First-principles data

Within MACE-MPA-0 (machine-learned potential), RhCo intermetallic (No. 194) is found to have an average volume per atom of 12.9 Å³/atom.
the magnesium neodymium iron antimonide MgNd₁₀FeSb₄ (No. 97) was studied in GGA-PBE, where its average volume per atom equals 29.9 Å³/atom.
the ruthenium iron telluride RuFeTe₄ (No. 10) (+2% strain along the [010] axis, no transverse cell relaxation) was studied in MACE-MPA-0 (machine-learned potential), where its total energy per atom referenced to zero strain equals 5.054 meV/atom and its stress along the uniaxial loading direction (positive for tension) equals 3.552 GPa.
Experiment gives unstrained SiO2 (P3221) a highest zone-centre phonon of 1157 cm⁻¹ (1.5 K, infrared reflectivity fit). Within non-SCC DFTB (tight binding), alpha-quartz silicon dioxide (No. 154) (+2% (0001) biaxial strain) (remark: without LO-TO splitting) is found to have a maximum zone-center phonon frequency (no LO-TO splitting) of 1188 cm⁻¹.
Li₈GeO₆ (No. 148) ((0001) biaxial strain, ε∥ = +1.6%, ε⊥ = 0) was studied in GGA-PBE (remark: doubtful), where its hole conductivity effective mass (directional harmonic mean) equals 1.373 m_0.
ordered Sc₀.₅Al₀.₅N (No. 123) (+2% strain applied along the [100] axis) was studied in RPBE, where its computed bandgap equals 0.77 eV.
Within PET-MAD-S 1.6 (machine-learned potential), TiCrAlC (P-3m1) (+2% biaxial strain in the (0001) plane) is found to have a total energy per atom referenced to zero strain of 6.690 meV/atom and an average of the two in-plane principal stresses (tension taken as positive) of 4.252 GPa.
Li₂PbNAs (No. 123) was studied in optB88-vdW, where its C33 equals 117.5 GPa, its C44 equals 13.76 GPa, its isotropic Poisson ratio (VRH) equals 0.303, its longitudinal wave velocity of the polycrystalline aggregate equals 3.928 km s⁻¹, its polycrystalline shear wave velocity equals 2.090 km s⁻¹ and its elastic-constant Debye temperature TD equals 270.0 K.